Crystal & Symmetry & Case & Method & Remark & Result & observed \\
\hline
HfSn2F8 & - & neutral vacancy on the F sublattice (VF) (site 3 of 3) in a sheet, 33-atom supercell & HSE06 & - & calculated largest energy gap near the Fermi level 2.681 eV; calculated gap between the highest occupied and lowest unoccupied levels 1.757 eV; net spin magnetization integrated over the cell 1 μ_B; largest local magnetic moment (spin contribution) 0.132 μ_B & - \\
Al4ZnGeN6 & Cm, No. 8 & neutral vacancy on the N sublattice (VN) (site 3 of 4), 36-atom supercell & HSE06 & - & calculated largest energy gap near the Fermi level 2.030 eV; calculated gap between the highest occupied and lowest unoccupied levels 1.087 eV; net spin magnetization integrated over the cell 1 μ_B; largest local magnetic moment (spin contribution) 0.097 μ_B & - \\
BiHgNaF6 & P3, No. 143 & neutral F self-interstitial (F_i), 27-atom supercell & M05 & - & calculated largest energy gap near the Fermi level 3.192 eV; calculated gap between the highest occupied and lowest unoccupied levels 3.192 eV; net spin magnetization integrated over the cell 1 μ_B; largest local magnetic moment (spin contribution) 0.724 μ_B & - \\
Al3In4P6As & R3m, No. 160 & neutral P antisite on the In site (PIn) (site 2 of 4), 42-atom supercell & HSE06 & - & calculated largest energy gap near the Fermi level 0.617 eV; calculated gap between the highest occupied and lowest unoccupied levels 0.617 eV & - \\
AlIn3As3Sb & Pm, No. 6 & - & evGW@r²SCAN & - & calculated largest energy gap near the Fermi level 0.495 eV; calculated gap between the highest occupied and lowest unoccupied levels 0.495 eV & - \\
InSb-I & - & - & HSE06 & - & calculated largest energy gap near the Fermi level 0.364 eV; calculated gap between the highest occupied and lowest unoccupied levels 0.364 eV & band gap = 0.18 eV (zincblende, 298 K) \\
Bi3O5 & P-1, No. 2 & Sn replacing Bi (SnBi) (site 1 of 4), substituted fraction x = 1/12 & HSE06 & - & calculated largest energy gap near the Fermi level 1.031 eV; calculated gap between the highest occupied and lowest unoccupied levels 0.996 eV; net spin magnetization integrated over the cell 1 μ_B; largest local magnetic moment (spin contribution) 0.210 μ_B & - \\
low-temperature monoclinic BiPO4 & - & Ge replacing P (GeP), substituted fraction x = 1/4 & PBEsol+D3(BJ) & doubtful: the moment doesn't fit the electron count, so bands are partly filled on this k-mesh & calculated largest energy gap near the Fermi level 3.558 eV; calculated gap between the highest occupied and lowest unoccupied levels 0.000 eV & undoped BiPO4 (P21/c): band gap = 3.87 eV (powder, diffuse reflectance) \\